crystal	symmetry	system	experimental value	theory	result
MgPb3S2Se2	R3m	-	-	r2SCAN meta-GGA	calculated smallest direct gap 0.909 eV
chalcopyrite AgAlSe2	-	+1% biaxial strain parallel to (001)	unstrained AgAlSe2 (I-42d): volume = 23.83 Å³/atom (diffraction)	AM05	volume 24.4 Å³ per atom